Mn2MoO6 (space group P-1, no. 2) by DFT-HSE06 => average volume per atom 13.8 Å³ per atom
AgAl4GeSb3 (space group P-43m) by r2SCAN with spin-orbit coupling => signed inversion gap at the r2SCAN level (positive if normal, negative if inverted) -0.85 eV
V4MnFe3 (space group P4/mmm), (214) surface by DFT-r2SCAN => workfunction 3.97 eV
Sn3O2 (space group Cmme) by r2SCAN+rVV10 => mass density 6.87 g/cc, energy relative to the most stable decomposition products 171 meV/atom, atomization energy per atom 4.22 eV atom⁻¹, electronic DOS g(EF) 0.20 per eV per atom
KLaAg6Sc3SbO12 (space group P312, no. 149) by DFT-r2SCAN => theoretical Eg 1.78 eV
HgNi3XeO8 (space group R-3m, no. 166) by r2SCAN+U => maximum local magnetic moment 1.68 μ_B, Js 0.00 T, lowest energy among non-FM spin configurations, referenced to FM -3 meV per magnetic atom
PdGa2Se4 (space group I4/m) by r2SCAN+rVV10 => E_form -0.59 eV atom⁻¹
GeRuSiO6 (space group P21, no. 4) by DFT-r2SCAN => average volume per atom 11.0 Å³ per atom
Co2PtSb (space group I-4m2, no. 119) by DFT-r2SCAN => average volume per atom 14.3 Å³ per atom
Cu2Mg2ZnO5 (space group C2/m) by DFT-r2SCAN => E_form -1.76 eV atom⁻¹
GeBPO5 (space group Pmmn, no. 59) by r2SCAN+rVV10 => magnetization M 0.00 μ_B/atom
PtP2 (space group R-3m) by r2SCAN+rVV10 => average volume per atom 17.2 Å³ per atom [expt.: PtP2 (Pa-3): volume 15.40 Å³/atom (diffraction)]
CdTe (space group P42/mnm, no. 136) by HSE06 with spin-orbit coupling => Eg,dir − Eg (HSE06+SOC) 0.00 eV, HSE06 band gap reduction due to spin-orbit coupling 0.30 eV
Ca3ZnCoO6 (space group Cmcm) by r2SCAN+U => magnetization M 0.00 μ_B/atom
Ga2CrO5 (space group P2/m) by r2SCAN+U (remark: the magnetic order is undecided) => magnetization M 0.25 μ_B/atom
In2Ge2S3 (space group P3m1, no. 156) by r2SCAN+rVV10 => magnetization M 0.00 μ_B/atom
Cs8HgTl4In6 (space group R-3, no. 148), spin-paired calculation by r2SCAN+rVV10 => E_form -0.25 eV atom⁻¹
Sr3Co2O5Br2 (space group C2) by HSE06+D3 => average volume per atom 18.3 Å³ per atom
ZrTi2C (space group P-3m1, no. 164) by DFT-r2SCAN => average volume per atom 15.7 Å³ per atom
TiTaO3 (space group P21, no. 4) by r2SCAN+U => average volume per atom 11.7 Å³ per atom
BiCu(CO3)2 (space group P21, no. 4) by r2SCAN+rVV10 => mass density 5.30 g/cc, energy relative to the most stable decomposition products 37 meV/atom, atomization energy per atom 5.20 eV atom⁻¹
Th2SbTe (space group Fm-3m, no. 225) by r2SCAN+rVV10 => magnetization M 0.00 μ_B/atom
ScAlSiO5 (space group Pnma, no. 62) by DFT-r2SCAN => average volume per atom 11.9 Å³ per atom
ScHf2N (space group P2/m) by DFT-r2SCAN => average volume per atom 16.9 Å³ per atom
Sr3Lu2Fe2Nb2As2N6S (space group I4/mmm, no. 139), (001) face by DFT-r2SCAN => E_surf 0.49 J/m^2
MnCoGa4 (space group P4/mmm, no. 123), double counting: fixed, bands: pbesol, kelvin: 600 by PBEsol+DMFT at 600 K with a fixed double counting => magnetic-ion share of the DMFT DOS at the gap edge where that share is smaller (0 if gapless or if a wide band sets the gap) 0.00 %
Sr2CaSi2O7 (space group P-421m) by DFT-r2SCAN => mass density 3.50 g/cc, energy relative to the most stable decomposition products 40 meV/atom, atomization energy per atom 6.16 eV atom⁻¹
SrSeS2 (space group P-421m, no. 113) by G0W0 with spin-orbit coupling => theoretical Eg 2.71 eV
BaCaSi (space group Pnma), (100) surface by DFT-r2SCAN => E_surf 0.58 J/m^2
Pt2IrO6 (space group C2/m) by DFT-r2SCAN => E_form -0.69 eV atom⁻¹
Mn4OsIr2Ga (space group Pmm2, no. 25) by DFT-r2SCAN => bulk modulus 188 GPa
CrMn2SiC (space group Cmcm, no. 63) by DFT-r2SCAN => maximum local magnetic moment 2.56 μ_B, Js 1.54 T, magnitude of the spin polarization at the Fermi level 1 %, lowest energy among non-FM spin configurations, referenced to FM 9.6 meV per magnetic atom